When Sn6S in P-31c (-0.5% biaxial strain in the (0001) plane) is calculated with rev-vdW-DF2, the a is 6.240 Å, the unit-cell parameter c is 10.87 Å, the volumetric mass density is 6.744 g/cm3, the mean nearest-neighbour distance is 2.853 Å, the minimum first-shell distance around S is 2.853 Å and the largest S–ligand distance in the first coordination shell is 2.853 Å.
When VTaC2 in P-6, hexagonal is calculated with GGA-PBE, the a is 5.091 Å, the unit-cell parameter c is 5.883 Å, the volumetric mass density is 9.654 g/cm3, the mean nearest-neighbour distance is 2.072 Å, the minimum first-shell distance around Ta is 2.164 Å and the largest Ta–ligand distance in the first coordination shell is 2.201 Å.
We ran GGA-PBEsol on GaAlNP in Pmm2, orthorhombic and found that its a is 3.488 Å, its unit-cell edge length b is 3.530 Å, its unit-cell parameter c is 4.895 Å, its volumetric mass density is 3.903 g/cm3, its mean nearest-neighbour distance is 2.063 Å and its minimum first-shell distance around Al is 1.960 Å.
We ran GGA-PBEsol on RbLiF2 in C2/c, monoclinic (uniaxial strain ∥ [100]: +1.6%) and found that its a is 5.880 Å, its unit-cell edge length b is 11.07 Å, its unit-cell parameter c is 7.742 Å, its volumetric mass density is 3.457 g/cm3, its mean nearest-neighbour distance is 2.075 Å and its minimum first-shell distance around Li is 1.816 Å. Measurements on RbLiF2 (C2/c) find a = 5.83, b = 11.16, c = 7.86 Å (diffraction, on the paper's own axes).